{"formula": "monoclinic LiScZr2O6", "sg": "C2/m", "xc": "MACE-MPA-0 (machine-learned potential)", "remark": "without LO-TO splitting", "highest Γ-point phonon frequency [cm-1]": 734}
{"formula": "tetragonal Cs3CuF5", "sg": "P4/mbm", "case": "[110] axis strained uniaxially by +3%", "xc": "r2SCAN", "maximum atom-resolved spin moment [Bohr magnetons]": 0.707, "strain energy [meV atom⁻¹]": 1.470, "uniaxial stress (tension positive) [GPa]": 0.893}
{"formula": "monoclinic AlGeSiO6", "sg": "P2", "case": "-1.6% (001) biaxial strain", "xc": "LDA", "computed band-gap energy [eV]": 0.00}
{"formula": "Fe2PdCo", "sg": "P3m1", "xc": "PBEsol", "computed band-gap energy [eV]": 0.00}
{"formula": "orthorhombic FeNi3B2", "sg": "Fmm2", "case": "[010] axis strained uniaxially by +1%", "xc": "AM05", "remark": "not the ground state", "density of electronic states g(E) within roughly 0.2 eV on either side of the Fermi level [states/eV per atom]": 0.800, "spin polarization ratio near the Fermi energy [%]": -27.62, "maximum atom-resolved spin moment [Bohr magnetons]": 1.737}
{"formula": "cubic BN (boron nitride)", "sg": "F-43m", "observed": "volume 5.91 Å³/atom (diffraction)", "xc": "LDA", "volume per atom [Å3/atom]": 5.8}
{"formula": "trigonal BaGaGeH", "sg": "P3m1", "case": "+3% (11-20) biaxial strain", "xc": "PET-OMat-S (machine-learned potential)", "remark": "without LO-TO splitting", "highest Γ-point phonon frequency [cm-1]": 1087}
{"formula": "ZnNb2Se6", "sg": "P42/mnm", "case": "at 4 GPa", "xc": "MACE-MPA-0 (machine-learned potential)", "volume per atom [Å3/atom]": 22.5}
{"formula": "HgGeS2", "case": "free-standing 2D crystal, constrained to the HgGeSe2 lattice", "xc": "PBEsol", "average nearest-neighbour interatomic distance [angstrom]": 2.504, "vertical distance between the top and bottom atoms [angstrom]": 4.302, "avg. NN distance at the S site (3 neighbors) [angstrom]": 2.504}
{"formula": "GeF2", "sg": "Pnma", "case": "-1.5% biaxial strain in the (001) plane", "xc": "PBE+D3(BJ)", "remark": "doubtful", "hole effective mass (harmonic mean over directions) [m0]": 3.570}
{"formula": "Ag (silver)", "case": "under 2.5 GPa", "observed": "Ag (Fm-3m) at ambient pressure: plasma energy 9.2 eV (Drude fit with constant interband permittivity)", "xc": "r2SCAN", "density of electronic states g(E) within roughly 0.2 eV on either side of the Fermi level [states/eV per atom]": 0.253, "average band velocity magnitude at EF [10⁵ m/s]": 14.81, "free-carrier plasma energy averaged over all directions [eV]": 9.413, "ρ0λ averaged over transport directions [10⁻¹⁶ Ω m²]": 8.398}
{"formula": "orthorhombic PbBiFeTiO6", "sg": "Imm2", "xc": "r2SCAN", "volume per atom [Å3/atom]": 13.3}
{"formula": "cubic Sr2ZrTiO6", "sg": "Fm-3m", "xc": "PET-OMat-S+D3(BJ) (machine-learned potential)", "volume per atom [Å3/atom]": 13.1}
{"formula": "SnSi11", "sg": "R3", "case": "on the lattice of GeSi11", "xc": "LDA", "bulk modulus B [GPa]": 105}
{"formula": "B2 nickel monosilicide", "sg": "Pm-3m", "xc": "PBE", "density of electronic states g(E) within roughly 0.2 eV on either side of the Fermi level [states/eV per atom]": 0.317, "average band velocity magnitude at EF [10⁵ m/s]": 6.945}
{"formula": "monoclinic Ir2Pt2GeSi3", "sg": "Pm", "case": "+2% (001) biaxial strain", "xc": "PBE", "density of electronic states g(E) within roughly 0.2 eV on either side of the Fermi level [states/eV per atom]": 0.163, "strain energy [meV atom⁻¹]": 11.26, "mean biaxial stress (tension positive) [GPa]": 5.758}